Computed values

hexagonal ordered W$_{0.5}$Mo$_{0.5}$Se$_2$ (P$\bar{6}$m2) | GW (G₀W₀@PBE) (remark: doubtful: the result may have an error that comes from the set-up or the analysis) | calculated bandgap energy 0.84 eV [expt.: W0.5Mo0.5Se2 (monolayer, P63/mmc): optical gap = 1.57 eV (monolayer, 300 K, photoluminescence)]
rhombohedral Al$_2$As$_4$BiIn$_3$ (R3m) | PBE+D3 | calculated bandgap energy 0.00 eV
trigonal GeSi$_2$ (P3m1) | GW (G₀W₀@PBE) | calculated bandgap energy 0.99 eV
wurtzite InN (P6$_3$mc), (11$\bar{2}$0) biaxial strain, ε = -0.5% | DFT (LDA) | calculated bandgap energy 0.00 eV [expt.: unstrained InN (wurtzite, P63mc): band gap = 0.7 eV (298 K, approximate)]
monoclinic ordered Sn$_{0.25}$Ge$_{0.75}$S$_{0.5}$Se$_{0.5}$ (Pm), uniaxial strain ∥ [010]: +2.4%, transverse dimensions constant | DFT-PBEsol | calculated bandgap energy 0.90 eV
hexagonal B$_2$V | LAK | calculated bandgap energy 0.00 eV [expt.: band gap = 0 eV (a metal, no gap)]
ScNiAs (F-43m) | WC | calculated bandgap energy 0.48 eV
Co3PtSi4 (R3), -1% uniaxial strain along [0001] | DFT-PBE | calculated bandgap energy 0.00 eV